Simulation summary

We ran HSE06@PBE on a 2D sheet of SnPtSe₂S₂ (ε_biax = +1.5% in plane) and found that its computed band gap is 1.56 eV.
When PbB₂GeO₆ (R3̄) (-1% biaxial strain parallel to (0001)) is calculated with HSE06@PBE, the computed smallest direct gap is 5.783 eV.
In experiments on ZrO2 (P21/c), the band gap is 5.5 eV. We ran PBE0@PBE on monoclinic ZrO₂ (P2₁/c) and found that its computed band gap is 6.31 eV.
Experiment gives GaAl3O6 (alloy, R-3c) a band gap of 7.88 eV (film, XPS energy-loss onset). When GaAl₃O₆ (R3) (uniaxially strained by -1% along [112̄0]) is calculated with HSE06@PBE, the computed smallest direct gap is 6.754 eV.
When HfTi₆N₇ (I4/mmm) (+1% biaxial strain parallel to (001)) is calculated with r2SCAN, the lattice constant a is 3.065 Å, the lattice constant c is 29.90 Å, the density is 6.665 g/cm³, the mean distance to the nearest neighbour is 2.100 Å, the shortest distance from Hf to its first shell of neighbours is 2.167 Å and the longest distance from Hf to its first shell of neighbours is 2.201 Å.
When GaAl₃N₄ (P3m1) is calculated with PBE, the static permittivity is 9.2.
We ran PBE+U on K₃YV₂O₈ (P3̄m1) and found that its net moment is 0.00 μB per atom.
When Na₂LiAg₂F₅ (Imm2) is calculated with TPSS, the computed band gap is 0.91 eV.